Within PBEsol, Bi2 S3 Ta1 (P-3m1) (at a pressure of 1 GPa) is found to have a calculated band gap of 0.00 eV. Be1 O4 Zn3 (I-42m) was studied in HSE06@PBE, where its calculated band gap equals 3.43 eV. A sheet of GeBi2Te4 was studied in HSE06, where its calculated band gap equals 1.37 eV. Ge4 S5 Se2 Te1 (Cm) (with the lattice vectors of Sn4S5TeSe2) was studied in PBEsol, where its calculated band gap equals 0.00 eV. Within r2SCAN, C54-titanium disilicide ((010)-plane biaxial strain: -2.4%) is found to have a calculated band gap of 0.00 eV. In the lab, unstrained TiSi2 (Fddd) shows a band gap of 0 eV (a metal, no gap). Co3 Mg1 Ni3 Sn6 (Cmm2) ((001)-plane biaxial strain: +1.6%) was studied in PBE, where its calculated band gap equals 0.00 eV. KLaTe2 (R-3m) (+3% uniaxial strain along [1-100]) was studied in HSE06@PBE, where its calculated band gap equals 2.25 eV. Ga2 Re1 (P63/mmc) was studied in PBE, where its calculated band gap equals 0.00 eV. Lu1 Na1 O2 (I41/amd) ((001)-plane biaxial strain: +1.5%) was studied in optB88-vdW, where its calculated band gap equals 3.87 eV. ordered GaAs0.25P0.75 (P-43m) (-1.2% strain applied along the [110] axis) was studied in HSE06@PBE, where its calculated band gap equals 1.86 eV. In experiments on GaAs0.25P0.75 (alloy, F-43m), the band gap is 2.12 eV (300 K, indirect, single-crystal epitaxial film, optical measurement). cadmium monosulfide (P63mc) was studied in PBE, where its calculated band gap equals 1.16 eV. As measured, CdS (β) has a band gap of 2.5 eV (single crystal). A freestanding sheet of Pt1 Te4 W1 was studied in HSE06, where its calculated band gap equals 0.00 eV. Within PBE, ilmenite silver metaantimonate (R-3) (remark: doubtful: the gap is so narrow that the bands may be crossed or inverted) is found to have a calculated band gap of 0.06 eV. In experiments on AgSbO3 (R-3), the band gap is 2.5 eV (ilmenite, ceramic, 300 K, spectroscopic ellipsometry). Cu5 Pd1 (C2/m) was studied in SCAN, where its calculated band gap equals 0.00 eV. Within PBE, RuCo5 (P2/m) (+1% uniaxial strain along [010]) is found to have a calculated band gap of 0.00 eV. Within r2SCAN+rVV10, ordered PbSe0.5S0.5 (P4/mmm) is found to have a calculated band gap of 0.44 eV. Experiment gives PbSe0.5S0.5 (alloy, Fm-3m) a band gap of 0.33 eV (300 K). InAlSb2 (P3m1) (-1% uniaxial strain along [11-20]) was studied in PBEsol+D3(BJ), where its calculated band gap equals 0.28 eV. BST 50/50 (Amm2) was studied in HSE06, where its calculated band gap equals 3.50 eV. As measured, Ba0.5Sr0.5TiO3 (alloy, Pm-3m) has an optical gap of 3.2 eV (film, spin-coated at 8000 rpm on Si, annealed at 850 C, Tauc plot from reflectance). Bi4PO4Cl (C2/m) (-3% biaxial strain in the (001) plane, other dimensions held) was studied in HSE06@PBE, where its calculated band gap equals 0.84 eV. Within PBE+D3(BJ), As1 Cl1 Ti1 (P3m1) ((0001)-plane biaxial strain: +3%) is found to have a calculated band gap of 0.80 eV. Within PBEsol, Ba2 O6 Ti1 Zr1 (Pmm2) ((001)-plane biaxial strain: -0.75%) is found to have a calculated band gap of 2.31 eV. As measured, unstrained Ba2 O6 Ti1 Zr1 (alloy, Pm-3m) has a band gap of 3.3 eV (diffuse reflectance). A freestanding sheet of tungsten(IV) selenide was studied in r2SCAN, where its calculated band gap equals 1.64 eV. F4 Pb1 Sr1 (R-3m) was studied in optB88-vdW, where its calculated band gap equals 4.58 eV. ruthenium tetraoxide (C2/c) was studied in HSE06@PBE, where its calculated band gap equals 3.70 eV.